Computed values

Li₂SrSnSe₄ (I-42m, no. 121), Sr_{Li}⁰, calculated in a cell of 32 atoms by HSE06 -> calculated largest gap near E_F 2.421 eV, calculated HOMO-LUMO gap 0.000 eV
tetradymite-type Bi₂Se₂Te, Mo_{Bi}, 1 of 14 replaced by revM06 -> calculated largest gap near E_F 2.675 eV, calculated HOMO-LUMO gap 2.675 eV, total spin magnetic moment of the cell 3 μ_B, maximum atom-resolved spin moment 2.566 μ_B; vs experimental value: undoped Bi2Se2Te (alloy, R-3m): band gap 0.25 eV (ARPES at 10-80 K)